TaNb5S6 (space group P-31m), +2% (0001) biaxial strain / r2SCAN+SOC / density of states within about 0.4 eV of the Fermi energy 0.608 states/eV per atom / mean in-plane stress σ_∥ (positive = tensile) 5.669 GPa
Pd3In (space group Pm-3m), +1.5% (111) biaxial strain / MACE-MPA-0 (machine-learned potential) / energy relative to the unstrained structure 4.734 meV per atom / mean in-plane stress σ_∥ (positive = tensile) 2.910 GPa
As4S3O (space group P1) / DFT (LDA) (remark: doubtful: it includes the strain energy of another functional's geometry) / ΔE_f -0.2 eV per atom
ordered AlP0.4As0.6 (space group I-4m2), +2% (110) biaxial strain / DFT (r2SCAN) / lowest zone-centre optic mode frequency (negative when imaginary) 81.32 1/cm / mean high-frequency relative permittivity 7.927 / mean long-wavelength refractive index 2.816
ordered In0.5Ga0.5S (space group R3m), -2% (0001) biaxial strain / PBE0 / computed min. direct gap 3.106 eV
Fe3CoMn2 (space group P4/mmm), P = 2.5 GPa / PBEsol+DMFT / largest local d moment surviving at long times in the paramagnet 0.791 Bohr magnetons / maximum instantaneous local moment of a d shell 2.143 Bohr magnetons / quasiparticle mass enhancement 1.903
AlB3N4 (space group P-4m2), under uniaxial strain of -1.5% in the [110] direction / PET-OMat-S (machine-learned potential) / average volume per atom 7 Å3/atom
Y5In (space group P4/mmm) / hybrid DFT (HSE06) / density of states within about 0.2 eV of the Fermi energy 1.112 states/eV per atom / G_H 21.45 GPa / aggregate Young's modulus Y (VRH) 55.22 GPa / single-crystal elastic constant C11 73.73 GPa / single-crystal elastic constant C12 17.43 GPa / single-crystal elastic constant C13 38.26 GPa
ordered ZnS0.8Te0.2 (space group R3m), P = 4.5 GPa / hybrid DFT (HSE06) / relative volume change -5.761 %
MgZrRhAl (space group F-43m) / DFT-PBEsol (remark: without LO-TO splitting) / ω_max(Γ) 336 1/cm
ordered CaZnS1.5Se0.5 (space group Pm) / DFT (r2SCAN) / average volume per atom 25 Å3/atom
InSbF6 (space group C2/m), +0.75% shear strain between [100] and [010] / SevenNet-l3i5+D3(BJ) (machine-learned potential) (remark: doubtful: the cells may differ in a second way, such as a distortion that only some of them made, so their differences needn't come from the stated change) / energy relative to the unstrained structure -1.491 meV per atom
diplatinum silicide (Pt2Si) (space group I4/mmm) / DFT (LDA) / density of states within about 0.2 eV of the Fermi energy 0.337 states/eV per atom / average electron speed at the Fermi level 7.951 10⁵ m/s
ordered GaP0.5As0.5 (space group P3m1), +0.5% (0001) biaxial strain / DFT-PBEsol / energy relative to the unstrained structure 0.416 meV per atom / mean in-plane stress σ_∥ (positive = tensile) 0.894 GPa
Sc2PO (space group R-3m) / hybrid DFT (HSE06) / ΔE_f -2.2 eV per atom
CoRh4Ti5 (space group P4/mmm) / DFT-PBEsol (remark: doubtful: the cell is unstable against strain in DFT) / single-crystal elastic constant C11 190.8 GPa / single-crystal elastic constant C12 245.9 GPa / single-crystal elastic constant C13 176.0 GPa / single-crystal elastic constant C33 269.5 GPa / single-crystal elastic constant C44 56.01 GPa
Ca3AlN (space group Pm-3m) / DFT (LDA) / ΔE_f -0.7 eV per atom
SrCa2As2 (space group P-3m1), +2.4% (0001) biaxial strain / hybrid DFT (HSE06) / computed min. direct gap 2.102 eV
C40 titanium disilicide (space group P6_222) / DFT (r2SCAN) / ΔE_f -0.5 eV per atom; vs experiment: TiSi2 (Fddd): formation enthalpy = -171 kJ/mol (solute-solvent drop calorimetry)
cobalt monoboride (CoB) (space group Pnma), -3% (010) biaxial strain / BLYP / computed band gap 0.0 eV; vs experiment: unstrained CoB (Pnma): band gap = 0 eV (a metal, no gap)
scheelite-type scandium vanadate, +1% (110) biaxial strain / DD-RSH-CAM / computed band gap 5.0 eV; vs experiment: unstrained ScVO4 (I41/amd): optical gap = 3.49 eV (77 K, lowest band of the luminescence excitation spectrum)
ordered ZnSe0.25Te0.75 (space group P4/mmm) / PBEsol+SOC / density of states within about 0.2 eV of the Fermi energy 0.434 states/eV per atom
Cd2AgGaTe4 (space group I-42m) / DFT (r2SCAN) / single-crystal elastic constant C13 36.81 GPa / single-crystal elastic constant C33 54.81 GPa / single-crystal elastic constant C44 21.61 GPa / VRH Poisson's ratio 0.338 / longitudinal wave velocity of the polycrystalline aggregate 3.330 km s⁻¹ / polycrystalline shear wave velocity 1.648 km s⁻¹
VPbO2 (space group R-3m) / hybrid DFT (HSE06) / ΔE_f -1.8 eV per atom
tetragonal platinum monosulfide, applied [110]–[001] shear of +0.75% / DFT (r2SCAN) / energy relative to the unstrained structure 0.095 meV per atom / shearing stress 0.217 GPa
TaMo5 (space group P-3m1) / PET-OMat-S (machine-learned potential) / average volume per atom 16 Å3/atom
ordered InAs0.25P0.75 (space group Pm-3m), under uniaxial strain of +1% in the [110] direction / LDA (VWN) / density of states within about 0.2 eV of the Fermi energy 0.589 states/eV per atom
CuHg2InSe4 (space group I-4), +1% biaxial strain in the (001) plane / HISS / computed band gap 0.7 eV
CrTiWN3 (space group P3m1) / optB88-vdW / computed band gap 0.0 eV
Cs2TlInTe2 (space group Pm), SL with (m, n) = (1, 1) / DFT (r2SCAN) / ΔE_f -0.8 eV per atom
Nb3Mo3RuIr (space group Pmm2) / PET-OMat-S (machine-learned potential) / ΔE_f -0.2 eV per atom
Mg6HgS6Se (space group R3m) / DFT-PBEsol (remark: doubtful) / mean high-frequency relative permittivity 4.909 / mean long-wavelength refractive index 2.216